[DFT-LDA] GaInSbAs [Pmm2]: 589 nm reflectivity = 40.18 %, refractive index at a wavelength of 589 nm = 3.778, k at 589 nm = 1.560, refractive index at a wavelength of 193 nm = 0.816, k at 193 nm = 2.166
[DFT (PBEsol)] Ba2Pd4AuBi3 [P-4m2]: density of electronic states g(E) within roughly 0.2 eV on either side of the Fermi level = 0.480 states/eV per atom
[HSE06 hybrid DFT] Pb3CdSe4 [P4/mmm]: calculated band gap = 0.38 eV
[HSE06 hybrid DFT] L10 AuCu [P4/mmm] (remark: doubtful): Fermi-surface average of vF = 11.04 10⁵ m/s
[HSE06 hybrid DFT] Nb7Ge [Pm-3]: K0 = 184 GPa
[r2SCAN meta-GGA] Pd4Mg3Al [Im-3m]: density of electronic states g(E) within roughly 0.4 eV on either side of the Fermi level = 0.349 states/eV per atom
[PBEsol+DMFT] NiIr2Se4 [C2/m], -0.8% [001] uniaxial strain: largest long-lived d-shell local moment in the paramagnetic state = 0.450 μ_B, instantaneous d-shell moment (maximum over sites) = 1.046 μ_B, quasiparticle mass enhancement factor m*/mb = 1.668
[MACE-MPA-0 (machine-learned potential)] ZrRu3N4 [Cmmm]: cell volume per atom = 10.5 Å3/atom
[rVV10] Zr5Se6Te4 [P-3m1]: density of electronic states g(E) within roughly 0.4 eV on either side of the Fermi level = 0.298 states/eV per atom
[DFT (PBEsol)] BaGd2Se3 [C2/m], +0.8% (100) biaxial strain: a-axis length = 7.214 Å, unit-cell edge length b = 4.218 Å, cell length c = 10.68 Å, D_calc = 7.036 g/cm³, average nearest-neighbor distance ⟨dNN⟩ = 2.956 Å, shortest bond length from Ba to its first coordination sphere = 3.201 Å
[r2SCAN meta-GGA] Fe2NiAl3 [P4/mmm]: formation energy = -0.34 eV atom⁻¹
[HSE06+D3(BJ)] Ga4TeSeS2, 2D slab, +0.75% uniaxial strain along the shortest lattice vector: calculated band gap = 2.43 eV
[DFT-LDA] Zr2TiVS8 [P-3m1], under an applied pressure of 4 GPa: maximum site-projected spin moment = 0.957 μ_B
[WC] Ta2RuCo [P4/mmm], under an applied pressure of 8 GPa: density of electronic states g(E) within roughly 0.4 eV on either side of the Fermi level = 0.916 states/eV per atom, maximum site-projected spin moment = 1.113 μ_B
[vdW-DF-cx] vanadium disulfide [R3m], lattice fixed to that of TaS2: density of electronic states g(E) within roughly 0.2 eV on either side of the Fermi level = 0.586 states/eV per atom, spin polarisation near the Fermi level = -22.13 %, maximum site-projected spin moment = 0.903 μ_B
[r2SCAN meta-GGA] Fe2Co5Ni5 [C2/m], +1% (010) biaxial strain: density of electronic states g(E) within roughly 0.4 eV on either side of the Fermi level = 0.814 states/eV per atom, spin polarisation near the Fermi level = -67.06 %, maximum site-projected spin moment = 3.006 μ_B
[HSE06 hybrid DFT] CsRbSnI6 [P42/mmc] (remark: doubtful: it includes the strain energy of another functional's geometry): E − E(F-43m ordering) = -0.561 meV atom⁻¹
[HSE06+D3] C10H7Bi3 [P-1], on the lattice of C10H7Sb3: calculated band gap = 1.25 eV
[vdW-DF-cx] Cs2AgCuBr6 [I4/mmm], +3% (001) biaxial strain: cell volume per atom = 31.2 Å3/atom
[r2SCAN meta-GGA] Ba2SrLu4O9 [R32], at 10 GPa (remark: doubtful): average electron effective mass = 0.60 m₀
[PBEsol+D3] ZnCdSi2As4 [I-4]: average electron effective mass = 0.08 m₀
[DFT (PBEsol)] sigma-Ta2Al, -2.4% (001) biaxial strain: cell volume per atom = 16.2 Å3/atom
[r2SCAN meta-GGA] RbRuF6 [R-3m]: magnetic moment = 0.38 μB/atom
[TM] manganese antimonate [P42/mnm] (remark: not the ground state): density of electronic states g(E) within roughly 0.4 eV on either side of the Fermi level = 0.145 states/eV per atom, spin polarisation near the Fermi level = 80.33 %, maximum site-projected spin moment = 4.337 μ_B [observed: MnSb2O6 (P321): ordered moment = 4.6 μB (for Mn, at 2.6 K, by neutron diffraction, on a powder)]
[PET-OMat-S (machine-learned potential)] InAl7As7Sb [Cm]: cell volume per atom = 25.0 Å3/atom
[r²SCAN+D4] C5H4P2O3Se2 [P-1]: formation energy = -0.12 eV atom⁻¹
[HSEsol] Sr2CdZnO2Te2 [P3m1]: cell volume per atom = 23.9 Å3/atom
[MACE-MPA-0 (machine-learned potential)] Sc3Ni2Ag [P4/mmm]: formation energy = -0.43 eV atom⁻¹
[DFT (PBEsol)] Ga2In2As3Sb [P3m1]: formation energy = -0.17 eV atom⁻¹
[MACE-MPA-0 (machine-learned potential)] BaCaO2 [P4/mmm]: formation energy = -2.65 eV atom⁻¹
[r2SCAN meta-GGA] Ba2IrN6 [Fm-3m]: calculated band gap = 0.00 eV
[HSE06+D3(BJ)] C16H4I4Sb4 [P-1], at 1.5 GPa (remark: doubtful): calculated minimum direct energy gap = 0.773 eV